When Ga2SiTe in I-42d (ε_[001] = -1%, uniaxial) is calculated with r²SCAN (remark: doubtful), the static dielectric constant κ is 14.6.
We ran r²SCAN on the calcium cadmium oxide Ca2CdO3 in Immm and found that its calculated energy band gap is 1.34 eV.
When intermetallic SrAu5 in F-43m is calculated with optB88-vdW (remark: without LO-TO splitting), the ω_max(Γ) is 197 cm^-1.
When Ir2Ni2GeSi in P4mm is calculated with PET-OMat-S (machine-learned potential), the modulus of rigidity (Hill average) is 68.20 GPa, the Hill Young's modulus E_H is 185.0 GPa, the C11 is 259.2 GPa, the C12 is 185.3 GPa, the C13 is 176.3 GPa and the C33 is 355.9 GPa.
When the copper manganese zirconium telluride Cu2MnZrTe4 in Fmm2 is calculated with HSE (remark: doubtful), the hole conductivity effective mass (directional harmonic mean) is 0.722 m₀.
When AgBTe2 in I-42d is calculated with SevenNet-l3i5 (machine-learned potential), the modulus of rigidity (Hill average) is 15.48 GPa, the Hill Young's modulus E_H is 41.22 GPa, the C11 is 58.79 GPa, the C12 is 34.33 GPa, the C13 is 33.37 GPa and the C33 is 48.72 GPa.
When K2B2ZrO6 in R-3m is calculated with B3PW91, the calculated energy band gap is 5.60 eV.
When intermetallic Zn3Al in Cmmm is calculated with vdW-DF-cx (remark: without LO-TO splitting), the ω_max(Γ) is 273 cm^-1.
We ran mBJ on Ti3Pt3Ge2Pb in I-4m2 and found that its calculated minimum direct band gap is 1.094 eV.
We ran PET-OMat-S (machine-learned potential) on Ba2CoGa in R3m (+1% uniaxial strain along [11-20]) and found that its atomic volume is 36.4 Å³ per atom.
When Cu3AsTe4 in I-42m is calculated with r²SCAN, the atomic volume is 26.5 Å³ per atom.
We ran r²SCAN on Hg4S2SeTe in Amm2 and found that its calculated energy band gap is 0.00 eV.
When zinc-blende manganese(II) telluride (using the MgTe cell parameters) is calculated with WC, the max. atomic spin moment m_s is 4.412 μ_B. Measurements on unstrained MnTe (P63/mmc) find an ordered moment of 4.35 μB (single crystal, for Mn, single-crystal neutron diffraction at 90 K).
We ran rVV10 on Sn2PtS3Se3 in P3m1 and found that its atomic volume is 23.6 Å³ per atom.
We ran DFT-LDA on Ag3HF2 in P-3m1 (using the Na3HF2 cell parameters) and found that its near-Fermi-level density of states (DOS, window half-width ≈ 0.2 eV) is 0.109 states/eV per atom.
We ran GGA-PBEsol on the magnesium zinc oxide MgZnO2 in Pmmn (-0.75% equibiaxial strain in (100)) and found that its calculated minimum direct band gap is 2.985 eV. Measurements on MgZnO2 (alloy, P63mc) find a band gap of 4.5 eV (film).
When Cd8S6TeSe in Pm is calculated with HSE, the calculated minimum direct band gap is 1.871 eV and the hole conductivity effective mass (directional harmonic mean) is 0.429 m₀.
We ran WC on CsNCO in R3m and found that its modulus of rigidity (Hill average) is 3.15 GPa, its Hill Young's modulus E_H is 8.82 GPa, its C11 is 19.87 GPa, its C12 is 10.32 GPa and its C13 is 12.61 GPa.
We ran HSE12s on the lanthanum copper oxide La4Cu2O in I4/mmm and found that its near-Fermi-level density of states (DOS, window half-width ≈ 0.2 eV) is 0.703 states/eV per atom.
We ran MACE-MPA-0 (machine-learned potential) on Ag2HgGeTeSSe2 in P1 and found that its atomic volume is 28.3 Å³ per atom.
When Hf2TiSe3S3 in P1 (6 GPa) is calculated with rVV10, the lowest optical phonon frequency at Γ (imaginary shown as negative) is 61.47 cm^-1.
We ran HSE on Ga2InNSb2 in Imm2 and found that its θ_D^el is 290.9 K.
When V2NbCN2 in Imm2 is calculated with HSE, the formation energy per atom is -0.85 eV/atom.
When LiNbO3-type magnesium metatitanate in R3c is calculated with r2SCANh, the calculated minimum direct band gap is 4.974 eV. Experiment gives MgTiO3 (geikielite, R-3) a band gap of 3.7 eV.